Simulation summary

r2SCAN gives RTP (rubidium titanyl phosphate) an atomic volume of 13.9 Å³/atom. Measurements on it find a volume of 14.00 Å³/atom (diffraction). BEEF-vdW gives β-NbPt₃ an atomic volume of 16.1 Å³/atom. Experimentally, it has a volume of 15.35 Å³/atom (diffraction). rev-vdW-DF2 gives lacunar spinel GaV₄Se₈ in F4̄3m an atomic volume of 20.2 Å³/atom. As measured, it has a volume of 20.02 Å³/atom (diffraction). PBE gives Zr3Al in Pm-3m an atomic volume of 21.0 Å³/atom. Measurements on Zr3Al (Pm-3m) find a volume of 21.18 Å³/atom (diffraction). SCAN gives strontium peroxide in I4/mmm an atomic volume of 13.8 Å³/atom. When it is measured, the volume is 13.76 Å³/atom (diffraction). optB88-vdW predicts that haydeeite (Cu₃Mg(OH)₆Cl₂) has an atomic volume of 10.9 Å³/atom. Measurements on it find a volume of 10.88 Å³/atom (293 K, diffraction). RPBE predicts that sodium metasilicate in Cmc2₁ has an atomic volume of 13.9 Å³/atom. As measured, it has a volume of 12.58 Å³/atom (diffraction). PBEsol predicts that erbium aluminum garnet (Er₃Al₅O₁₂) has an atomic volume of 10.6 Å³/atom. As measured, it has a volume of 10.72 Å³/atom (102 K, diffraction). MS2 predicts that cotunnite (lead chloride) in Pnma has an atomic volume of 26.4 Å³/atom. As measured, it has a volume of 25.91 Å³/atom (diffraction). B3LYP gives La2ZrS5 in Pnma an atomic volume of 23.2 Å³/atom. In the lab, La2ZrS5 (Pnma) shows a volume of 21.71 Å³/atom (100 K, diffraction). r2SCAN predicts that Na5Al3F14 in P4/mnc has an atomic volume of 11.5 Å³/atom. In experiments on it, the volume is 11.63 Å³/atom (diffraction). r2SCAN0 gives Ag₇PbP₃S₁₂ in P2₁/c (remark: it relaxed far from the starting structure) an atomic volume of 22.2 Å³/atom. Experiment gives it a volume of 21.37 Å³/atom (293 K, diffraction). revPBE gives BaZnF4 in Cmc21 an atomic volume of 16.4 Å³/atom. As measured, it has a volume of 14.79 Å³/atom (10 K, diffraction). PBE0 gives Ga₄SnSe₇ in Pc an atomic volume of 27.4 Å³/atom. Experimentally, it has a volume of 26.25 Å³/atom (293 K, diffraction). r2SCAN+D4 gives AgTaO3 in R3c an atomic volume of 12.0 Å³/atom. In experiments on it, the volume is 12.10 Å³/atom (diffraction). r2SCAN predicts that ZrIr in Pm-3m has an atomic volume of 17.9 Å³/atom. Measurements on it find a volume of 18.26 Å³/atom (diffraction). r2SCAN-L predicts that rock-salt lead selenide in Fm3̄m has an atomic volume of 29.7 Å³/atom. Experimentally, it has a volume of 28.71 Å³/atom (diffraction). r2SCAN predicts that red bronze KMo3O9 in C2/m has an atomic volume of 13.7 Å³/atom. In experiments on it, the volume is 13.59 Å³/atom (diffraction). r2SCAN predicts that Tl₂TeBr₆ in P4/mnc has an atomic volume of 33.9 Å³/atom. When it is measured, the volume is 33.10 Å³/atom (diffraction). r2SCAN0 gives beta-yttrium fluoride an atomic volume of 11.8 Å³/atom. Experiment gives YF3 (Pnma) a volume of 11.95 Å³/atom (diffraction). HSE06+D3 gives NdAlO3 in R-3c an atomic volume of 10.3 Å³/atom. As measured, it has a volume of 10.69 Å³/atom (diffraction). PBEsol gives potassium magnesium carbonate in R3̄m an atomic volume of 12.0 Å³/atom. revPBE+D3 gives K₃Ta₂AsSe₁₁ in Cc an atomic volume of 26.3 Å³/atom. Experiment gives it a volume of 27.78 Å³/atom (diffraction). BEEF-vdW gives dimorphite (As4S3) in Pnma an atomic volume of 34.1 Å³/atom. Experimentally, it has a volume of 26.08 Å³/atom (diffraction). rev-vdW-DF2 gives Mo in Im-3m an atomic volume of 15.6 Å³/atom. Experiment gives it a volume of 15.57 Å³/atom (diffraction). MACE-MPA-0 (a learned potential that was trained on PBE), at its own relaxed structure and not DFT's gives tellurium tetrachloride in C2/c an atomic volume of 36.6 Å³/atom. As measured, it has a volume of 30.23 Å³/atom (diffraction). LDA gives osmium in P6₃/mmc an atomic volume of 13.7 Å³/atom. In the lab, Os (P63/mmc) shows a volume of 13.98 Å³/atom (diffraction). SCAN predicts that hemimorphite (Zn₄Si₂O₇(OH)₂·H₂O) has an atomic volume of 11.4 Å³/atom. When Zn4Si2O7(OH)2·H2O (Imm2) is measured, the volume is 11.53 Å³/atom (diffraction). PBE+D3 gives yttrium chloride in C2/m an atomic volume of 30.2 Å³/atom. In the lab, it shows a volume of 31.05 Å³/atom (diffraction). r2SCAN predicts that Ti2Ag in I4/mmm has an atomic volume of 17.2 Å³/atom. rev-vdW-DF2 gives C14 zirconium dialuminide in P6₃/mmc an atomic volume of 17.6 Å³/atom. rev-vdW-DF2 predicts that C14 HfAl₂ has an atomic volume of 17.1 Å³/atom.